{"compound": "rhombohedral Sc₂MgO₄", "space_group": "R3m", "method": "r2SCAN", "remark": "doubtful: it includes the strain energy of another functional's geometry", "ΔEf [eV per atom]": -3.5}
{"compound": "InAl2GaAs3Sb", "space_group": "Cm", "system": "Cm order with 54% unlike pairs", "method": "PBEsol", "remark": "doubtful: it relaxed to a cell whose proportions differ from the given one's by over 8%", "volume [Å3/atom]": 26}
{"compound": "Hf2N", "space_group": "P42/mnm", "system": "+1% uniaxial strain along [001]", "method": "PBE", "lattice parameter a [Å]": 5.332, "c-axis length [Å]": 3.287, "ρ [g/cm^3]": 13.19, "⟨dNN⟩ [Å]": 2.227, "d_min(N–first shell) [Å]": 2.227, "maximum distance from N to its first-shell neighbors [Å]": 2.255}
{"compound": "Mo2SSe2Te", "space_group": "Cm", "method": "r2SCAN+D3(BJ)", "calculated Eg^dir [eV]": 0.793}
{"compound": "Pb2Ge3C5", "space_group": "C2", "method": "PBE", "average distance from the Ge site to its 4 nearest neighbors [Å]": 2.015}
{"compound": "cubic perovskite SrRuO₃", "system": "at a pressure of 5 GPa", "method": "r2SCAN", "D(E) averaged from about 0.2 eV below to about 0.2 eV above EF [states/eV per atom]": 0.231, "spin polarization ratio near the Fermi energy [%]": -64.90, "largest atomic spin magnetic moment [Bohr magnetons]": 1.439, "experimental value": "SrRuO3 (Pnma) at ambient pressure: ordered moment 1.4 μB (for Ru, neutron powder diffraction)"}
{"compound": "δ3-MoN", "system": "-4.5% uniaxial strain parallel to [0001]", "method": "r2SCAN", "remark": "doubtful: the average over energy may be far from the value at the Fermi level itself, and can even change the other way", "D(E) averaged from about 0.4 eV below to about 0.4 eV above EF [states/eV per atom]": 0.343}
{"compound": "MgHgZnTe3", "space_group": "Pm", "method": "PBEsol+D3", "remark": "doubtful: it includes the strain energy of another functional's geometry", "energy relative to the P3m1 ordering with 33% unlike pairs [meV per atom]": 3.398}
{"compound": "tetragonal CoAl₃", "space_group": "P4/mmm", "method": "PBE", "D(E) averaged from about 0.2 eV below to about 0.2 eV above EF [states/eV per atom]": 0.464, "mean Fermi speed [10⁵ m/s]": 5.740, "G_VRH [GPa]": 30.37, "Young's modulus (Voigt–Reuss–Hill average) [GPa]": 83.09, "stiffness matrix element C11 [GPa]": 224.2, "stiffness matrix element C12 [GPa]": 56.63}
{"compound": "K2NiF4-type Sr₂RuO₄", "method": "SevenNet-l3i5 (machine-learned potential)", "volume [Å3/atom]": 14, "experimental value": "volume 13.60 Å³/atom (diffraction)"}
{"compound": "B20 CoSi", "space_group": "P213", "system": "+1% biaxial strain in the (001) plane", "method": "PBEsol", "E(ε) − E(0) [meV per atom]": 2.689, "average in-plane stress (tensile positive) [GPa]": 4.199}
{"compound": "orthorhombic WMoSi₄", "space_group": "Cmmm", "method": "LDA", "maximum distance from W to its first-shell neighbors [Å]": 2.605}
{"compound": "rhombohedral PbCdSe₂", "space_group": "R-3m", "system": "biaxial ε∥ = +1.5%, (0001) plane", "method": "PBEsol", "remark": "doubtful: the gap is so narrow that the bands may be inverted", "electron band mass [m0]": 0.17}
{"compound": "trigonal Mn₂CuSSe₂", "space_group": "P3m1", "method": "PBE", "D(E) averaged from about 0.2 eV below to about 0.2 eV above EF [states/eV per atom]": 0.372, "spin polarization ratio near the Fermi energy [%]": 19.58, "largest atomic spin magnetic moment [Bohr magnetons]": 4.510}
{"compound": "monoclinic In₆TeSe₂S₃", "space_group": "Cm", "method": "r2SCAN+D3(BJ)", "electron band mass [m0]": 0.13}
{"compound": "trigonal SrBiSbO₆", "space_group": "P312", "system": "at a pressure of 20 GPa", "method": "PBEsol", "calculated bandgap energy [eV]": 2.0}
{"compound": "monoclinic Pt₃NiGeSi₃", "space_group": "Pm", "system": "+1% uniaxial strain parallel to [100]", "method": "r2SCAN", "D(E) averaged from about 0.2 eV below to about 0.2 eV above EF [states/eV per atom]": 0.257}
{"compound": "orthorhombic YScInN₃", "space_group": "Imm2", "system": "-2.4% (001) biaxial strain, out-of-plane dimension fixed", "method": "PET-OMAD-S (machine-learned potential)", "E(ε) − E(0) [meV per atom]": 20.39, "average in-plane stress (tensile positive) [GPa]": -11.29}
{"compound": "rhombohedral GePb₂C₂", "space_group": "R3m", "method": "PET-OMAD-S (machine-learned potential)", "lowest zone-centre optic mode frequency (negative when imaginary) [cm^-1]": 17.73}
{"compound": "cubic BAs", "method": "MS2", "calculated bandgap energy [eV]": 1.5, "experimental value": "band gap 1.81 eV (cubic)"}
{"compound": "rhombohedral Ge₉Si", "space_group": "R3m", "system": "biaxial ε∥ = -0.5%, (0001) plane", "method": "r2SCAN", "volume [Å3/atom]": 22}
{"compound": "hexagonal HfVN₂", "space_group": "P-6m2", "method": "PW91", "remark": "doubtful", "mean Fermi speed [10⁵ m/s]": 3.149}
{"compound": "tetragonal AgLaNb₂O₇", "space_group": "I-4m2", "system": "at a pressure of 7.5 GPa", "method": "PET-MAD-S 1.6 (machine-learned potential)", "volume [Å3/atom]": 14, "experimental value": "AgLaNb2O7 (I41/acd) at ambient pressure: volume 14.63 Å³/atom (diffraction)"}
{"compound": "alpha-NaS", "system": "biaxial ε∥ = +2%, (0001) plane", "method": "HSE06@PBE", "calculated bandgap energy [eV]": 1.9}
{"compound": "trigonal Ga₂AlP₃", "space_group": "P3m1", "method": "PBEsol", "volume [Å3/atom]": 20}
{"compound": "tetragonal Zn₂SSe", "space_group": "P-4m2", "system": "biaxial ε∥ = +2%, (001) plane", "method": "PBE", "lattice strain perpendicular to the (001) planes [%]": -2.296}
{"compound": "Pb3CdS4", "space_group": "R-3m", "method": "PET-MAD-S 1.6 (machine-learned potential)", "stiffness matrix element C44 [GPa]": 32.02}
{"compound": "trigonal CdHgSTe", "space_group": "P3m1", "system": "biaxial ε∥ = -0.5%, (0001) plane", "method": "Stillinger-Weber (force field)", "volume [Å3/atom]": 29}
{"compound": "cubic PbVO₃", "space_group": "Pm-3m", "system": "at a pressure of 12 GPa", "method": "r2SCAN", "remark": "doubtful", "largest atomic spin magnetic moment [Bohr magnetons]": 1.046}
{"compound": "monoclinic NiCu₂Al", "space_group": "P2/m", "system": "biaxial ε∥ = -0.5%, (001) plane", "method": "LDA", "D(E) averaged from about 0.2 eV below to about 0.2 eV above EF [states/eV per atom]": 0.443, "mean Fermi speed [10⁵ m/s]": 5.455}
{"compound": "hexagonal WMoS₄", "space_group": "P-6m2", "method": "PBE+D3(BJ)", "lattice parameter a [Å]": 3.151, "c-axis length [Å]": 12.10, "ρ [g/cm^3]": 6.513, "⟨dNN⟩ [Å]": 2.403}
{"compound": "monoclinic Cd₃MgSn₂O₈", "space_group": "Pm", "system": "biaxial ε∥ = +1%, (100) plane", "method": "SevenNet-l3i5 (machine-learned potential)", "volume [Å3/atom]": 13}